Simulation summary

Task: estimate the HSE06@PBE result for tetragonal SrMoS4 (strontium molybdenum sulfide) (I41/a).
Answer: calculated Eg 1.78 eV

Task: estimate the vdW-DF result for AlGa3N4 (P-43m).
Answer: calculated Eg 2.13 eV
Measurements on AlGa3N4 (alloy, P63mc) find a band gap of 3.95 eV (film, 106 nm, 300 K, spectroscopic ellipsometry).

Task: estimate the DFT-PBE result for rock-salt MgSe (Fm-3m) (+1.5% axial strain in the [110] direction).
Answer: calculated Eg 1.67 eV
Experiment gives unstrained MgSe (zinc blende, F-43m) a band gap of 4.05 eV (300 K).

Task: estimate the HSEsol result for orthorhombic FeSe2 (+2% axial strain in the [001] direction).
Answer: calculated Eg 1.56 eV
In experiments on unstrained FeSe2 (Pnnm), the band gap is 0.9 eV.

Task: estimate the HSE03 result for tetragonal InGaN2 (indium gallium nitride) (P-4m2).
Answer: calculated Eg 1.22 eV
When In0.5Ga0.5N (alloy, wurtzite, P63mc) is measured, the band gap is 1.75 eV (film, 295 K, optical absorption).

Q: What does DFT-r2SCAN give for Pt2CuIn (P4/mmm) (on the lattice of Pt2CuAl)?
A: The calculated Eg is 0.00 eV.

Task: estimate the PBE0 result for rock-salt BaSe (-3% axial strain in the [111] direction).
Answer: calculated Eg 3.41 eV
When unstrained BaSe (NaCl type, Fm-3m) is measured, the band gap is 3.42 eV (single crystal, 2 K, indirect, X conduction band to Γ valence band).

Q: What does HSE06@PBE give for GaAs (gallium arsenide)?
A: The calculated Eg is 1.13 eV.
When it is measured, the band gap is 1.42 eV (cubic, direct).

Task: estimate the DFT-r2SCAN result for monoclinic Ga2Se3 (gallium selenide) (C2/m).
Answer: calculated Eg 0.00 eV
When Ga2Se3 (β, Cc) is measured, the band gap is 1.96 eV (300 K, indirect, electroabsorption).

Task: estimate the GFN1-xTB (tight binding) result for trigonal SiC (P3m1).
Answer: calculated Eg 1.18 eV
Experimentally, SiC (6H, P63mc) has a band gap of 3.0 eV (300 K).

Task: estimate the GW (G0W0@PBE) result for ZnSe (zinc selenide) (+2% axial strain in the [001] direction).
Answer: calculated Eg 2.30 eV
In the lab, unstrained ZnSe (F-43m) shows a band gap of 2.8 eV (bulk).

Task: estimate the GLLB-SC result for tetragonal CdZnSe2 (cadmium zinc selenide) (P-4m2) (-1% axial strain in the [001] direction).
Answer: calculated Eg 1.75 eV
In the lab, unstrained CdZnSe2 (alloy, F-43m) shows a band gap of 2.1 eV (experimental value quoted from Adachi's 2009 compilation).